First-principles data

Formula & Symmetry & Case & expt. & Theory & Remark & Result \\
\hline
Cu11 Sb3 & Pm & neutral copper vacancy defect (Vac$_\text{Cu}$) (site 2 of 11), simulation box of 28 atoms & - & r2SCAN & - & mean outward relaxation of the nearest neighbours around the defect -0.010 angstrom; maximum host-atom displacement 0.170 angstrom \\
As4 Cd2 Ge1 & Pnma & - & - & HSE06 & doubtful: it includes the strain energy of another functional's geometry & formation energy -0.15 eV atom⁻¹ \\
In5 Sc3 & Cmmm & aluminum incorporated on the indium sublattice (Al$_\text{In}$) (site 3 of 3), 1 of 20 replaced & - & r2SCAN & - & N(E) within ~0.4 eV of E$_F$ 0.569 states/eV per atom \\
SnGeO3 & R-3 & sheet, 1 layer & - & MS-B86bl & - & ionization potential 5.64 eV \\
Ag2 Cd1 S4 Sn1 & Pm & - & - & HSE06 & - & theoretical maximum gap around the Fermi energy 0.435 eV; theoretical E$_{LUMO}$ − E$_{HOMO}$ 0.435 eV \\
Se6 Ta1 Zr2 & R-3 & two-dimensional (2D) nanosheet, 1L & - & HSE06+D3(BJ) & doubtful: the average over energy may be far from the value at the Fermi level itself, and can even change the other way & N(E) within ~0.2 eV of E$_F$ 0.365 states/eV per atom \\
Rh2Ga2Ge & P-3m1 & neutral Ge vacancy, 30-atom cell, from the pure elements & - & PET-MAD-S 1.6 (machine-learned potential) & - & defect formation enthalpy ΔH$_f$ 1.66 eV \\
Al2 C1 N2 Ti5 & R-3m & bismuth incorporated on the titanium sublattice (Bi$_\text{Ti}$) (next to 6 N), 1 of 20 replaced & - & r2SCAN+rVV10+SOC & - & N(E) within ~0.4 eV of E$_F$ 0.441 states/eV per atom \\
Br4 K2 Sn1(0 0 1) & C2/m & 15.7 Å thin film & - & PBEsol & - & ionization potential 5.13 eV \\
Mg1 N2 Zr1 & Pnma & - & - & TM & doubtful: it includes the strain energy of another functional's geometry & formation energy -1.40 eV atom⁻¹ \\
Se4 Si1 Y5(1 0 0) & I4/m & 9.0 Å thin film & - & r2SCAN & - & N(E) within ~0.2 eV of E$_F$ 0.431 states/eV per atom \\
RbUO3 & Pm-3m & - & ordered moment = 0.2 μB (for U, low-temperature neutron powder diffraction) & r2SCAN & - & max. atomic spin moment m$_s$ 0.889 Bohr magnetons \\
C1 Mg1 Ti3 & Pm-3m & indium incorporated on the magnesium sublattice (In$_\text{Mg}$), 1 of 8 replaced & - & LDA & doubtful: it includes the strain energy of another functional's geometry & energy of substitution -1.60 eV \\
La3 Pd5 Si1 & C2/m & copper incorporated on the palladium sublattice (Cu$_\text{Pd}$) (12-fold site), 1 of 20 replaced & - & PET-OMat-S (machine-learned potential) & - & energy of substitution 1.10 eV \\
ordered Ta$_{0.5}$Nb$_{0.5}$As$_{0.5}$P$_{0.5}$ & Cm & - & - & r2SCAN & - & shortest interatomic distance d$_{min}$ 2.545 angstrom \\
ordered Zr$_{0.5}$Ti$_{0.5}$SeTe & P2/m & two-dimensional (2D) nanosheet, 1L & - & rVV10 & - & formation energy -0.85 eV atom⁻¹ \\